Compound & Symmetry & System & Theory & Remark & Result & measured \\
\hline
L12 Ni3Fe & Pm-3m & +3% biaxial strain in the (001) plane, other dimensions held & LDA & - & N(E) within ~0.2 eV of E$_F$ 0.838 states/eV per atom; spin polarization ratio near the Fermi energy -60.20 %; maximum local spin moment 2.821 Bohr magnetons & unstrained Ni3Fe (Cu3Au type (L1_2), Pm-3m): ordered moment 2.97 μB (for Fe, 298 K, neutron diffraction and magnetization) \\
tetragonal ordered Sc$_{0.25}$Ga$_{0.5}$Al$_{0.25}$N & No. 111 & - & SevenNet-l3i5+D3(BJ) (machine-learned potential) & - & lowest zone-centre optic mode frequency (negative when imaginary) 171.6 cm^-1 & - \\
rhombohedral Hf$_3$Si$_3$N$_8$ & No. 146 & +2.25% shear strain between [0001] and [1-100] & revPBE & - & harmonic mean of the directional hole effective masses 1.543 m0 & - \\
orthorhombic ordered W$_{0.5}$Mo$_{0.5}$ & No. 65 & +1% biaxial strain in the (100) plane & GGA-PBEsol & - & mean atomic volume 15.7 Å³/atom & - \\
cubic ordered Hf$_{0.75}$Zr$_{0.25}$N & No. 221 & - & r²SCAN & - & N(E) within ~0.2 eV of E$_F$ 0.303 states/eV per atom; Hill shear modulus 169.0 GPa; Hill-averaged Young's modulus 423.3 GPa; stiffness matrix element C11 618.6 GPa; stiffness matrix element C12 117.9 GPa; stiffness matrix element C44 129.3 GPa & - \\
rhombohedral SrFe$_2$HfO$_6$ & No. 155 & - & PET-OMat-S (machine-learned potential) & not the ground state; without LO-TO splitting & maximum zone-center phonon frequency (no LO-TO splitting) 700 cm^-1 & - \\
cotunnite-type SrH$_2$ & No. 62 & -3.6% biaxial strain in the (001) plane & RPBE & - & electron band mass 0.59 m0 & - \\
orthorhombic CuZr & No. 63 & +2% uniaxial strain along [001] & GGA-PBE & - & N(E) within ~0.2 eV of E$_F$ 0.968 states/eV per atom; mean Fermi speed 2.332 10⁵ m/s & - \\
tetragonal ordered PbHf$_{0.5}$Ti$_{0.5}$O$_3$ & No. 99 & - & r²SCAN & - & stiffness matrix element C13 87.71 GPa; stiffness matrix element C33 120.8 GPa; stiffness matrix element C44 34.23 GPa; ν$_H$ 0.316; longitudinal sound velocity v$_l$ (polycrystalline) 4.575 km/s; transverse elastic wave velocity in the polycrystal 2.374 km/s & - \\
orthorhombic Hf$_2$TiN$_3$ & No. 71 & +3% biaxial strain in the (010) plane & GGA-PBEsol & doubtful & d$_{min}$(Ti–first shell) 2.181 Å & - \\
monoclinic HfZr$_2$MoN$_4$ & No. 12 & - & GGA-PBEsol & - & N(E) within ~0.2 eV of E$_F$ 0.207 states/eV per atom & - \\
ScGaN2 & Pmmn & - & PET-MAD-S 1.6 (machine-learned potential) & - & formation energy from the elements -1.20 eV atom⁻¹ & - \\
trigonal AgSbSe$_2$ & No. 156 & - & HSE06@PBE & - & computed electronic band gap 0.89 eV & AgSbSe2 (Fm-3m): band gap 0.58 eV (298 K) \\
Ba2Y2Mn4O11 & Cmmm & - & PBE+U & - & maximum local spin moment 3.850 Bohr magnetons & - \\
Lu2SbBi & R-3m & - & revPBE+D3(BJ) & - & N(E) within ~0.2 eV of E$_F$ 0.152 states/eV per atom; mean Fermi speed 7.573 10⁵ m/s & - \\
monoclinic Na$_2$ZnS$_2$ & No. 14 & - & HSE06@PBE & - & computed smallest valence-to-conduction band gap at the same k-point 3.307 eV & - \\
Pt8In2Se & P4/mmm & - & PET-OMat-S (machine-learned potential) & - & compression modulus 159 GPa & - \\
tetragonal TiGeO$_4$ & No. 113 & on the lattice of HfGeO4 & r²SCAN & - & harmonic mean of the directional hole effective masses 1.749 m0 & - \\
Nb$_4$AlC$_3$ MAX phase & - & -2.25% biaxial strain in the (11-20) plane, other dimensions held & r²SCAN & - & N(E) within ~0.4 eV of E$_F$ 0.282 states/eV per atom; E$_{strained}$ − E$_{unstrained}$ 23.61 meV/atom; mean in-plane normal stress in the tension-positive convention -13.45 GPa & - \\
MgGeNP & P3m1 & - & PBE+SOC & - & electron band mass 0.30 m0 & - \\
trigonal ordered Mg$_{0.5}$Zn$_{0.5}$Se & No. 156 & - & LDA (VWN) & - & electron band mass 0.12 m0 & - \\
rock salt NaBr & - & +1.2% biaxial strain in the (001) plane & r2SCAN+rVV10 & doubtful; without LO-TO splitting & maximum zone-center phonon frequency (no LO-TO splitting) 154 cm^-1 & NaBr (Fm-3m): highest zone-centre phonon 135 cm⁻¹ (film, far-infrared transmission) \\
tetragonal KAgIn$_2$S$_4$ & No. 82 & - & GGA-PBE & - & formation energy from the elements -0.64 eV atom⁻¹ & - \\
hexagonal YNi$_4$Al & No. 187 & +2% biaxial strain in the (10-10) plane, other dimensions held & GGA-PBE & - & N(E) within ~0.2 eV of E$_F$ 0.736 states/eV per atom; E$_{strained}$ − E$_{unstrained}$ 10.60 meV/atom; mean in-plane normal stress in the tension-positive convention 5.802 GPa & - \\